DFT results

According to HSE06, In3Al2AsSb4 (Imm2, orthorhombic) (cell parameters taken from In3Ga2AsSb4) has a calculated energy gap of 0.79 eV.
In the lab, TiAl (L10 (γ), P4/mmm) shows a formation enthalpy of -75.3 kJ/mol (298 K). At the RPA@PBEsol level, B2 TiAl (Pm-3m) (remark: doubtful: it includes the strain energy of another functional's geometry) shows a heat of formation of -0.25 eV per atom.
According to PET-OMat-S (machine-learned potential), Fe7Ge (I4/mmm, tetragonal) (remark: doubtful: the cell is unstable against strain in DFT) has an elastic tensor component C11 of 95.22 GPa, an elastic tensor component C12 of 192.2 GPa, an elastic tensor component C13 of 103.9 GPa, an elastic tensor component C33 of 153.1 GPa and an elastic tensor component C44 of 45.70 GPa.
In the lab, AgAlSe2 (I-42d) shows a band gap of 2.55 eV. At the HSE06 level, AgAlSe2 (P4_2/m, tetragonal) shows a calculated energy gap of 3.61 eV.
At the MVS level, LaAlTeSe (Pm, monoclinic) (-2.25% axial strain in the [010] direction) shows a calculated energy gap of 0.63 eV.
At the PBEsol level, Zr8In4Al3Ga (I4/mmm, tetragonal) shows an electronic density of states near the Fermi level (within about 0.4 eV) of 0.638 states/eV per atom.
According to HSE06, HfIrAg (Cmcm) (remark: without LO-TO splitting) has a highest-frequency Γ mode without LO–TO splitting of 243 cm⁻¹.
According to HSE06, Ca3Se2S (Pm, monoclinic) has a calculated energy gap of 3.38 eV.
According to vdW-DF-C09, Sn5Ge10Pb (P3m1) (remark: doubtful: it includes the strain energy of another functional's geometry) has a heat of formation of 0.10 eV per atom.
According to HSE06, PuNTe (P4/nmm, tetragonal) ((001) biaxial strain, ε = +2%) has a total magnetic moment per atom of 1.15 μB per atom.
According to r2SCAN, InAl2B2BiSb4 (Imm2) (+0.75% shear strain between [001] and [100]) has an electronic density of states near the Fermi level (within about 0.2 eV) of 0.066 states/eV per atom, a strain energy Es of 0.190 meV per atom and a shear stress σs of 0.319 GPa.
According to PBEsol, RuCo4Ni3 (Pmmm, orthorhombic) has a heat of formation of 0.09 eV per atom.
At the HSE06 level, RuGaCl6 (R-3, rhombohedral) ((0001) biaxial strain, ε = +1.5%) shows a lattice parameter along the a axis of 6.113 Å, a cell parameter along the c axis of 15.89 Å, a mass density of 3.716 g/cc, an average distance from each atom to its closest neighbor of 2.376 Å, a minimum first-shell coordination distance d_min of Ga of 2.400 Å and a first-shell Ga bond distance (max.) of 2.400 Å.
According to r2SCAN, Cs2LiFeC6N6 (Fm-3m, cubic) has an electronic density of states near the Fermi level (within about 0.4 eV) of 0.249 states/eV per atom, a near-EF spin polarization of -99.99 % and a maximum spin magnetic moment on a single atom of 0.902 Bohr magnetons.
At the BEEF-vdW level, PtCu6In (P-6m2) (at 10 GPa) shows a volume of 13.0 Å³/atom.
According to r2SCAN, RuNiCu (Imm2, orthorhombic) (pressurized to 10 GPa) has a lattice parameter along the a axis of 2.502 Å, a b of 3.579 Å, a cell parameter along the c axis of 7.703 Å, a mass density of 10.75 g/cc, an average distance from each atom to its closest neighbor of 2.502 Å and a minimum first-shell coordination distance d_min of Ni of 2.502 Å.
According to rev-vdW-DF2, MgSn5O6 (P4mm) (at 1.5 GPa) has a calculated Eg^dir of 1.532 eV.
At the r2SCAN level, In4GaAsSb4 (Imm2, orthorhombic) ((001) biaxial strain, ε = -1.6%) shows a volume of 32.1 Å³/atom.
According to r2SCAN, NbAlCo (P6_3/mmc, hexagonal) (cell parameters taken from NbRuCo) has an electronic density of states near the Fermi level (within about 0.2 eV) of 0.464 states/eV per atom, a Hill-averaged shear modulus GH of 80.14 GPa, a Young's modulus E in the Hill approximation of 214.3 GPa, an elastic tensor component C11 of 350.6 GPa, an elastic tensor component C12 of 232.7 GPa and an elastic tensor component C13 of 122.0 GPa.
As measured, unstrained Lu2S3 (R-3c) has a band gap of 3.2 eV. At the HSE06 level, Lu2S3 (Pnma, orthorhombic) (+1% axial strain in the [001] direction) shows a calculated energy gap of 1.55 eV.
At the LDA level, Cu7Sn3 (C2/m, monoclinic) (+3% axial strain in the [001] direction) shows an electronic density of states near the Fermi level (within about 0.2 eV) of 0.308 states/eV per atom.
At the r2SCAN+rVV10 level, Ti3Au (P4/mmm, tetragonal) shows an electronic density of states near the Fermi level (within about 0.2 eV) of 1.020 states/eV per atom and an avg. Fermi velocity vF of 1.942 10⁵ m/s.
According to WC, Li2Ba2SbBi (P-6m2, hexagonal) has a directionally averaged hole effective mass (harmonic mean) of 0.175 mₑ.
According to rVV10, C14H14N4O4 (P-1, triclinic) (pressurized to 1 GPa) has a lowest q = 0 optical phonon frequency ν_opt (minus sign if imaginary) of 77.77 cm⁻¹.
According to PBEsol, Co4ZnAl3 (P4/mmm) (on the lattice of Co4ZnGa3) has an electronic density of states near the Fermi level (within about 0.2 eV) of 0.332 states/eV per atom, a Hill-averaged shear modulus GH of 116.0 GPa, a Young's modulus E in the Hill approximation of 286.9 GPa, an elastic tensor component C11 of 294.1 GPa, an elastic tensor component C12 of 124.7 GPa and an elastic tensor component C13 of 126.0 GPa.
At the SevenNet-0 (machine-learned potential) level, GaB2NP2 (P3m1, trigonal) shows a volume of 12.0 Å³/atom.
According to MACE-MPA-0 (machine-learned potential), Y4AlIn3O12 (P-1, triclinic) (remark: without LO-TO splitting) has a highest-frequency Γ mode without LO–TO splitting of 621 cm⁻¹.
At the r2SCAN level, MgSc4Al5 (P4/mmm, tetragonal) shows an electronic density of states near the Fermi level (within about 0.2 eV) of 0.518 states/eV per atom.
At the r2SCAN level, Zr6PdSe2 (P-62m, hexagonal) (pressurized to 5 GPa) shows a volume of 19.4 Å³/atom.
According to r2SCAN, HfMnSb (P4/nmm) has a mass density of 10.55 g/cc, an average distance from each atom to its closest neighbor of 2.646 Å, a lattice parameter along the a axis of 4.234 Å, a cell parameter along the c axis of 6.236 Å and a ⟨d⟩ from the Hf site to its 4 NNs of 2.667 Å.
At the mBEEF level, In6AlN3As4 (R3m) shows an electronic density of states near the Fermi level (within about 0.4 eV) of 0.309 states/eV per atom.
According to PET-OMat-S (machine-learned potential), PdAu2In6 (C2/m, monoclinic) (chemically ordered, C2/m) has a transverse sound velocity vt of the polycrystalline aggregate of 1.588 km s⁻¹ and a θD from elastic constants of 183.6 K.